[SevenNet-0 (machine-learned potential)] alpha-WO₃ (P4/nmm, no. 129): volume = 14.4 Å3/atom [experiment: volume 13.83 Å³/atom (diffraction)]